Simulation summary

crystal, symmetry, case, experimental value, method, calculated bandgap energy [eV]
InSb, -, "film with its surfaces parallel to the (100) planes, ≈14 Å thick, Sb → Bi substitution at the outermost Sb sites", -, PBE+D3(BJ), 0.0
Sc2Sb2SeTe5, Cm, -, -, HSE, 0.2
rock-salt BaS, Fm-3m, "(001) surface, 9.6 Å film", bulk BaS (Fm-3m): band gap 3.88 eV, HSE06@PBE, 3.1
SnGe2SSe2, P3m1, -, -, GGA-PBEsol, 0.2
CaAg, Cmcm, "(100) surface, 6.2 Å film", -, r2SCAN+rVV10, 0.0
ZrHfS4, P2_1/c, -, -, GLLB-SC, 1.2
Cd4SSe3, Cm, "(010) surface, 6.5 Å film", -, HSE06@PBE, 2.5
(11-20) CuPt-ordered AlGaAs2 surface, -, slab thickness = 6.1 Å, -, HSE, 0.9
Na2BrCl, P4/mmm, -, -, GW (G0W0 from PBEsol), 7.1
NbS2, R-3m, -, "NbS2 (2H, P63/mmc): band gap 0 eV (a metal, no gap)", GGA-PBEsol, 0.0
Al3BAs4, R3m, -, -, HSE, 1.1
SnCSi6, R3m, -, -, PBEsol+SOC, 0.0